Compound & Space group & System & Functional & Remark & Result & lab value \\
\hline
Rb$_3$TaTe$_4$ & I-43m & +3.6% equibiaxial strain in (001) & SevenNet-0 (machine-learned potential) & - & energy relative to the unstrained cell 5.859 meV/atom; mean in-plane stress, positive in tension 0.533 GPa & - \\
MgGa$_2$Se$_4$ & P-42m & keeping the MgIn$_2$Se$_4$ lattice & hybrid DFT (HSE06) & - & calculated band gap 1.72 eV & unstrained MgGa2Se4 (defect chalcopyrite-like, tetragonal, I-4): band gap = 2.96 eV (powder, 300 K, UV-Vis-NIR diffuse reflectance) \\
MgPb2SnTe4 & P2/m & - & DFT (r2SCAN) & - & lattice constant a 7.757 Å; lattice constant b 4.490 Å; lattice constant c 7.816 Å; density 6.901 g/cm³; mean distance to the nearest neighbour 3.116 Å; β of the conventional cell 109.3 ° & - \\
Ta$_7$Mo & I4/mmm & +1% equibiaxial strain in (001) & DFT (r2SCAN) & - & strain normal to the (001) plane -1.187 % & - \\
B$_6$AlPSb$_6$ & Imm2 & - & DFT-PBEsol & - & hole mass (harmonic mean over directions) 0.210 m_e & - \\
FeNb$_2$S$_6$ & Cm & - & rVV10 & - & volume 18.8 Å³ per atom & - \\
CrBiO3 & Pm-3m & - & PBEsol+DMFT & not the ground state & largest lasting moment of a d shell in the paramagnet 2.852 μB; largest instantaneous moment of a d shell 3.006 μB & - \\
AgAu3In & C2/c & - & DFT (r2SCAN) & - & bulk modulus 121 GPa & - \\
NaCu$_7$O$_4$ & C2/m & - & rSCAN & - & hole mass (harmonic mean over directions) 0.874 m_e & - \\
Ca$_2$NbN$_3$ & C2/c & keeping the Sr$_2$NbN$_3$ lattice & DFT-PBEsol & doubtful & hole mass (harmonic mean over directions) 1.745 m_e & - \\
Y$_3$InS$_6$ & Cmc2$_1$ & uniaxially strained by -2.25% along [100], zero transverse strain & SevenNet-0 (machine-learned potential) & - & energy relative to the unstrained cell 4.155 meV/atom; uniaxial stress, positive in tension -2.521 GPa & - \\
Co$_5$Ni$_6$Al & Immm & - & PBEsol+DMFT & - & largest lasting moment of a d shell in the paramagnet 1.148 μB; largest instantaneous moment of a d shell 1.714 μB; mass enhancement of the quasiparticles 2.417 & - \\
FeCo$_4$Zn$_5$ & P4/mmm & - & r²SCAN+rVV10 & - & density of states within about 0.2 eV of the Fermi level 0.669 states/eV per atom; spin polarisation near the Fermi level -56.70 %; largest spin moment on one atom 2.674 μB & - \\
As$_2$S$_2$Se & R-3m & +0.75% equibiaxial strain in (0001) & DFT (LDA) & - & mean electron mass 0.17 electron masses & - \\
La$_4$WAs$_2$Te & P2/m & - & DFT-PBEsol & - & elastic Debye temperature 219.1 K & - \\
Cu$_2$SiSe$_3$ & Cc & - & hybrid DFT (HSE06) & doubtful: it includes the strain energy of another functional's geometry & energy of formation -0.42 eV per atom & - \\